First-principles data

crystal & symmetry & method & calculated smallest direct gap [eV] & experiment \\
\hline
krypton & Im$\bar{3}$m & HSE06+D3 & 8.637 & Kr (Fm-3m): band gap 11.59 eV \\
C2N2O & Cmce & rVV10 & 4.532 & - \\